r2SCAN+rVV10 predicts that NaPtIn2 (Fm-3m, no. 225) has a bulk modulus of 88 GPa.

DFT-r2SCAN gives the (105) surface of LaCo2B2 (I4/mmm) (no spin) a work function of 2.92 eV.

DFT-r2SCAN predicts that KClO3 (I-42m, no. 121) has a formation energy of -0.83 eV per atom. In the lab, KClO3 (monoclinic, P21/m) shows a formation enthalpy of -93.5 kcal/mol (298 K).

DFT-r2SCAN gives Ru2IrO5 (P4/m, no. 83) a largest atomic moment of 0.85 μB, a magnetisation of 0.06 T, a size of the spin polarisation at Fermi level of 9 % and a lead of parallel spins over the best other order of -35 meV per magnetic atom.

r2SCAN+rVV10 gives Ni3CuGaGe3 (Pm) a bulk modulus of 139 GPa.

DFT-r2SCAN predicts that WSi (Pm-3m, no. 221) has a formation energy of 0.21 eV per atom.

DFT-r2SCAN gives Fe5Co3Ni2 (P2/m, no. 10) a bulk modulus of 193 GPa.

r2SCAN+U+rVV10 predicts that CuMnVO4 (Pnma, no. 62) has a volume of 11.9 Å³ per atom. In the lab, CuMnVO4 (Cmcm) shows a volume of 11.67 Å³/atom (293 K, diffraction).

DFT-r2SCAN predicts that K4BN2Cl (P6_3/mmc, no. 194) has a formation energy of -0.89 eV per atom.

DFT-r2SCAN gives Ge3WN4 (P3m1, no. 156) a volume of 13.2 Å³ per atom.

DFT-r2SCAN gives Nb3N4 (Cmcm) (no spin) a formation energy of -1.20 eV per atom.

r2SCAN+rVV10 predicts that Zn2InCrS5 (P3m1) has a density of 4.27 g/cm³, an energy above competing phases of 53 meV/atom and a cohesive energy of 3.70 eV/atom.

r2SCAN+rVV10 gives Cs3SrPtBi (Pmn2_1, no. 31) a formation energy of -0.52 eV per atom.

r2SCAN+rVV10 gives RuNb2O7 (P2_1/c, no. 14) a volume of 11.4 Å³ per atom.

DFT-r2SCAN gives CuBS2 (P63/m) a formation energy of -0.38 eV per atom.

r2SCAN+U gives Y3MnO6 (P2_1/c, no. 14) a volume of 12.7 Å³ per atom.